First-principles data

orthorhombic Zr2TiSiO8 (space group Cmmm, no. 65), [100] axis strained uniaxially by -2% by DFT (r2SCAN) => V/N 10.8 Å³/atom
monoclinic ordered Ga0.5Al0.5N (space group Cm, no. 8) by MACE-MPA-0+D3(BJ) (machine-learned potential) => V/N 10.9 Å³/atom
rhombohedral Ta2WN3 (space group R32, no. 155) by revPBE => V/N 10.8 Å³/atom
BaNCSCl (space group P21/m), +3% uniaxial strain along [010] by DFT (PBEsol) => V/N 22.3 Å³/atom; vs lab value: unstrained BaNCSCl (P21/m): volume 23.32 Å³/atom (diffraction)